Computed values

| formula | space group | system | observed | method | cell volume per atom [Å³ per atom] |
|---|---|---|---|---|---|
| Ti₂ZrNi₄Sb₄ | I4̄2m | - | - | r²SCAN | 19 |
| Mg₄RhCu | I422 | - | - | r²SCAN | 18 |
| AgCd₂InS₄ | I4̄2m | -4.5% isotropic strain within the (001) plane | - | HSE | 24 |
| Pd₃Ni₃GeSi₂ | P6̄ | - | - | SevenNet-0 (machine-learned potential) | 13 |
| PbGeSi4 | P3m1 | - | - | PET-OMAD-S (machine-learned potential) | 23 |
| Zr₃Ti₃Ge₂As | P6̄2m | - | - | MACE-MPA-0 (machine-learned potential) | 18 |
| Ni₂PtAu₉ | C2/m | - | - | EAM (force field) | 16 |
| TiPd₅Zn | P4/mmm | - | - | SG4 | 15 |
| Pt₂P₃N | P2₁ | - | - | PET-OMAD-S (machine-learned potential) | 14 |
| SnGe₃O₄ | R3 | - | - | r²SCAN | 15 |
| Ti₂TaRe₃ | P3m1 | - | - | MACE-MPA-0 (machine-learned potential) | 16 |
| Zn₂InN | P6₃/mmc | - | - | r2SCAN+D3(BJ) | 15 |
| SnGe2Si5 | I-42m | - | - | GFN1-xTB (tight binding) | 24 |
| MgPb2S2Se | Immm | - | - | GGA-PBEsol | 24 |
| CuAgHgSnS4 | I-4 | +1.5% biaxial strain in the (001) plane | - | GGA-PBEsol | 22 |
| InGa3AlAs2Sb3 | Cm | at 6 GPa | - | r²SCAN | 25 |
| Al₃BN₃P | P3m1 | - | - | LDA | 11 |
| CuSn | P21/m | - | CuSn (P63/mmc): volume 19.33 Å³/atom (diffraction) | GGA-PBEsol | 18 |
| Sr2Lu2AgAuS6 | Amm2 | - | - | r²SCAN | 22 |
| RbLiCl₂ | P4/nmm | - | - | GGA-PBEsol | 25 |
| Ag₅Sn | R32 | - | - | vdW-DF-cx | 18 |
| magnesium oxide | - | +3.6% isotropic strain within the (110) plane | unstrained MgO (Fm-3m): volume 9.35 Å³/atom (300 K, diffraction) | PET-OMat-S (machine-learned potential) | 10 |
| calcium indate | Cmcm | - | - | GGA-PBEsol | 13 |
| Cs4Ba3SrBi4 | I-42m | - | - | r²SCAN | 55 |